First-principles data

A-site-ordered spinel CuGaCr4S8 by rSCAN -> magnetic moment per atom 0.86 μ_B/atom
Cd2PI, two-dimensional crystal, on the lattice of Cd2AsI by PBE+D3(BJ) -> CBM depth below vacuum 3.94 eV
tetragonal La3Mn3Al2C2 (space group No. 115), at 4 GPa by DFT-PBEsol -> DOS near EF (about ±0.2 eV) 0.774 states/eV per atom, spin polarization ratio near the Fermi energy 19.75 %, largest local magnetic moment (spin contribution) 2.608 μ_B
MgY2Te4 (space group P-6m2), -1% biaxial strain in the (0001) plane by DFT-r2SCAN -> hole conductivity effective mass (directional harmonic mean) 0.726 m_0, energy difference ΔE with respect to the unstrained lattice 1.620 meV atom⁻¹, avg. in-plane stress (+ = tension) -0.635 GPa
tetragonal In4GaAs5 (space group No. 119) by DFT-PBE -> Voigt–Reuss–Hill shear modulus 26.99 GPa, Young's modulus (Voigt–Reuss–Hill average) 68.68 GPa, C11 91.06 GPa, C12 21.18 GPa, C13 38.19 GPa, C33 74.88 GPa
Sc2Ru3Ni3C2 (space group P-4m2) by revPBE -> volume 12.8 Å^3/atom
cubic V6AlSb (space group No. 200), +3% biaxial strain in the (111) plane by DFT-PBE -> lattice constant a 4.916 Å, density 6.371 g/cm³, avg. NN distance rNN 2.466 Å, shortest center-to-vertex distance in the Al coordination polyhedron 2.725 Å, longest Al bond length in the first coordination shell 2.733 Å, strain perpendicular to the (111) plane -3.804 %
cubic Pd3Ru (space group No. 221) by SevenNet-l3i5 (machine-learned potential) -> volume 15.0 Å^3/atom
rhombohedral MgCdGeSiO6 (space group No. 146), +1.5% biaxial strain in the (0001) plane by DFT-r2SCAN -> volume 10.3 Å^3/atom
orthorhombic Sn2GeSi5 (space group No. 35) by TPSS (remark: doubtful: the gap is so narrow that the bands may be inverted) -> electron effective mass m* 0.33 m_0
rhombohedral SnGeBi2Te5 (space group No. 160), -1.5% biaxial strain in the (0001) plane by DFT (LDA) -> energy difference ΔE with respect to the unstrained lattice 3.549 meV atom⁻¹, avg. in-plane stress (+ = tension) -1.196 GPa
2H-SiC (space group P63mc), at 12 GPa, started as wurtzite by DFT-PBEsol -> volume 9.8 Å^3/atom [experimental value: SiC (P63mc) at ambient pressure: volume 10.34 Å³/atom (diffraction)]